{"compound": "Fe₃Cl₈", "space_group": "P3̄", "method": "r²SCAN+U+rVV10", "largest local moment [μ_B]": 3.84, "net magnetization [T]": 0.24, "FM stabilisation energy against the most favourable competing order [meV per magnetic atom]": -63}
{"compound": "BaPrNiO4", "space_group": "Amm2", "method": "r²SCAN", "remark": "4f moments left out", "largest local moment [μ_B]": 1.32, "net magnetization [T]": 0.00, "FM stabilisation energy against the most favourable competing order [meV per magnetic atom]": -62}
{"compound": "BiI3-type VI₃", "measured": "saturation moment per atom = 0.3 μB (magnetization)", "method": "r²SCAN+rVV10", "largest local moment [μ_B]": 1.98, "net magnetization [T]": 0.00}
{"compound": "UOs₂Be₂", "space_group": "I4/mmm", "method": "r²SCAN", "largest local moment [μ_B]": 1.96, "net magnetization [T]": 0.29, "abs((N_↑ − N_↓)/(N_↑ + N_↓)) at EF [%]": 67, "FM stabilisation energy against the most favourable competing order [meV per magnetic atom]": 5}
{"compound": "Eu₂Cr₅O₁₀", "space_group": "P1̄", "method": "r²SCAN", "remark": "the magnetic order is undecided", "largest local moment [μ_B]": 6.31, "net magnetization [T]": 0.56, "abs((N_↑ − N_↓)/(N_↑ + N_↓)) at EF [%]": 100, "FM stabilisation energy against the most favourable competing order [meV per magnetic atom]": -37}
{"compound": "Cu₂WO₆", "space_group": "P4₂/mnm", "method": "r²SCAN", "largest local moment [μ_B]": 0.96, "net magnetization [T]": 0.00, "FM stabilisation energy against the most favourable competing order [meV per magnetic atom]": -105}
{"compound": "spinel HgCr₂S₄", "measured": "ordered moment = 2.71 μB (for Cr, 4.2 K), saturation moment per atom = 0.8571 μB (2 K, SQUID magnetometry)", "method": "r²SCAN", "largest local moment [μ_B]": 2.80, "net magnetization [T]": 0.51}
{"compound": "Ba2FeRuO6", "space_group": "R-3m", "method": "r²SCAN", "largest local moment [μ_B]": 3.82, "net magnetization [T]": 0.00}
{"compound": "Y₃Al", "space_group": "Pm3̄m", "method": "r²SCAN", "largest local moment [μ_B]": 0.33, "net magnetization [T]": 0.15, "abs((N_↑ − N_↓)/(N_↑ + N_↓)) at EF [%]": 35}
{"compound": "Mo₃Se₃S", "space_group": "R3̄", "method": "r²SCAN+rVV10", "remark": "the magnetic order is undecided", "largest local moment [μ_B]": 0.12, "net magnetization [T]": 0.05, "abs((N_↑ − N_↓)/(N_↑ + N_↓)) at EF [%]": 8, "FM stabilisation energy against the most favourable competing order [meV per magnetic atom]": 0.0}
{"compound": "Li2NiMn3O8", "space_group": "R-3m", "measured": "LiNi0.5Mn1.5O4 (alloy, spinel): saturation moment per atom = 0.469 μB (4.2 K); LiNi0.5Mn1.5O4 (cation-ordered cubic spinel, P4332): ordered moment = 2.8 μB (for Mn, 5 K, neutron powder diffraction)", "method": "r²SCAN+rVV10", "largest local moment [μ_B]": 2.51, "net magnetization [T]": 0.61, "FM stabilisation energy against the most favourable competing order [meV per magnetic atom]": -43}
{"compound": "RbYbSe₂", "space_group": "R3̄m", "method": "r²SCAN+rVV10", "largest local moment [μ_B]": 0.68, "net magnetization [T]": 0.00, "abs((N_↑ − N_↓)/(N_↑ + N_↓)) at EF [%]": 0.0, "FM stabilisation energy against the most favourable competing order [meV per magnetic atom]": -3}
{"compound": "Ca₂MgMn₆P₆", "space_group": "R3̄", "method": "r²SCAN+rVV10", "largest local moment [μ_B]": 3.83, "net magnetization [T]": 0.00, "FM stabilisation energy against the most favourable competing order [meV per magnetic atom]": -430}
{"compound": "RbCrI₃", "space_group": "C2/c", "method": "r²SCAN+rVV10", "largest local moment [μ_B]": 3.67, "net magnetization [T]": 0.00, "FM stabilisation energy against the most favourable competing order [meV per magnetic atom]": -11}
{"compound": "CuFeI4", "space_group": "I222", "method": "r²SCAN+rVV10", "largest local moment [μ_B]": 3.62, "net magnetization [T]": 0.00, "FM stabilisation energy against the most favourable competing order [meV per magnetic atom]": -19}
{"compound": "PdF4", "space_group": "I4/mmm", "method": "r²SCAN", "largest local moment [μ_B]": 0.40, "net magnetization [T]": 0.16, "abs((N_↑ − N_↓)/(N_↑ + N_↓)) at EF [%]": 82, "FM stabilisation energy against the most favourable competing order [meV per magnetic atom]": 18}